Calculations on HfWO5 [Pmn21, #31] (at 2.5 GPa) with PET-MAD-S 1.6 (machine-learned potential) yield a volume per atom of 14.0 Å³/atom.
With PBEsol, we obtain for B1 LuS a volume per atom of 18.7 Å³/atom. In the lab, LuS (Fm-3m) shows a volume of 19.21 Å³/atom (diffraction).
With PBE, we obtain for BaSrZr2O6 [Cmcm, #63] a volume per atom of 14.7 Å³/atom.
With Stillinger-Weber (force field), we obtain for Cd2SSe [P-4m2, #115] ((001)-plane biaxial strain: -2.4%) a volume per atom of 25.4 Å³/atom.
With r2SCAN+rVV10, we obtain for TaW3Te8 [Imm2, #44] a volume per atom of 26.1 Å³/atom.
With PBEsol, we obtain for AuAg2 [I4/mmm] a volume per atom of 16.9 Å³/atom.
With MACE-MPA-0 (machine-learned potential), we obtain for Y2RhZn [P4/mmm, #123] ((001)-plane biaxial strain: -1.5%) a volume per atom of 21.3 Å³/atom.
With PBEsol, we obtain for Ti5W3C4 [R3m] (-1% biaxial strain in the (0001) plane) a volume per atom of 12.4 Å³/atom.